Computed values

| crystal | space group | case | functional | result | lab value |
|---|---|---|---|---|---|
| Cu₂HgGeTe₂Se₂(111) surface | C2, #5 | - | r2SCAN+rVV10 | E_surf 0.50 J/m2 | - |
| CdAlSbS | Pna2₁, #33 | neutral S vacancy | r2SCAN | change in net magnetic moment per vacancy 0.00 Bohr magnetons | - |
| magnesite (magnesium carbonate) | - | - | HSE06 | mean atomic volume 9.3 Å³ per atom | volume 9.30 Å³/atom (diffraction) |
| nickel palladium germanide (Ni₃PdGe₄) | P2₁/m, #11 | - | r2SCAN | mean atomic volume 14.0 Å³ per atom | - |